Formula  Space group  Case  measured  Method  Remark  Result
Mo4ReS10  Cm  -  -  PBE+D3(BJ)  -  average spacing between adjacent layers 6.001 Å
InGa2P2As  Cm  (010) surface, 8.0 Å film  -  HSE06@PBE  -  electron affinity χ 3.70 eV
(001) MgO surface  Fm-3m  6.2 Å film  MgO (Fm-3m): electron affinity 0.85 eV  PBE  -  electron affinity χ 1.57 eV
(001) MnAs surface  Pnma  6.0 Å film  -  PBEsol  -  mean nearest-neighbor separation 2.375 Å; film thickness (nucleus to nucleus) 5.306 Å; shortest interatomic contact 2.333 Å
(100) FeMgF4 surface  Cmmm  6.7 Å film  -  PBEsol  -  mean nearest-neighbor separation 1.962 Å; film thickness (nucleus to nucleus) 6.259 Å; shortest interatomic contact 1.876 Å
Si9Ge3N16  P1  neutral V_Si defect (site 7 of 9), 28-atom cell  -  revPBE+D3(BJ)  doubtful: the moment doesn't fit the electron count, so bands are partly filled on this k-mesh  total magnetic moment per cell 3.609 μ_B; highest spin moment of any atom 0.593 μ_B
DyLaCdZn  F-43m  -  -  LDA  -  volume per atom 24.7 Å^3/atom
GaBP2  R3m  neutral Ga_P defect (next to 3 B and 1 Ga), under +1.6% of biaxial strain in the (0001) plane ({111} on the underlying cubic axes), 28-atom cell, from the pure elements  -  PBE  -  defect formation enthalpy ΔHf 1.62 eV
Sn3SrBa2O9  P4/mmm  Ga_Sn defect (site 1 of 2), 1 in 6  -  LAK  doubtful  total magnetic moment per cell 1 μ_B
NaLiTaNbO6  R3  -  -  r²SCAN  -  computed E_gap 3.65 eV
Ga2AsSb  P3m1  (11-20) surface, 4.2 Å film  -  r²SCAN  -  ionization potential (IP) 5.50 eV
FeB-type TiSi  Pnma  Al substituting for Si, 1 in 16  -  RPBE  doubtful: it includes the strain energy of another functional's geometry  substitution energy 0.80 eV
MnSc2Se4  I41/amd  -  MnSc2Se4 (Fd-3m): ordered moment 3.57 μB (for Mn, 1.25 K, neutron powder diffraction)  B3LYP  -  computed largest eigenvalue gap in the neighborhood of the Fermi level 1.884 eV; computed energy gap between occupied and unoccupied states 1.884 eV; highest spin moment of any atom 4.409 μ_B
(10-10) wurtzite MgTe surface  P63mc  16.0 Å film  -  WC  doubtful: it includes the strain energy of another functional's geometry  surface energy σ 0.32 J m⁻²
(10-11) PbSb2O6-type SrSb2O6 surface  -  14.0 Å film  -  HSE06@PBE  -  computed minimum direct band gap 3.988 eV
(100) PdNiGe2 surface  Pmn21  5.3 Å film  -  r²SCAN  -  electron work function 4.46 eV